HSE predicts that O₄PtV in I4₁md (temperature: 300) has a share of the heat-carrying phonons' scattering that is by four-phonon collisions at 300 K by the Boltzmann equation in HSE06 of 5.4 % and a free path beyond which half of the heat is carried at 300 K by the Boltzmann equation in HSE06 of 89.7 nm.
r2SCAN+rVV10 gives BF₇S(001) surface in P2₁/m a surface energy of 0.10 J/m2.
r²SCAN gives Ag3AsS4 in Pmn21 a volume of 22.6 Å³/atom. Experimentally, Ag3AsS4 (Pmn21) has a volume of 22.33 Å³/atom (diffraction).
HSE predicts that C₂N₄Si in Pn-3m has a calculated least direct gap of 5.57 eV.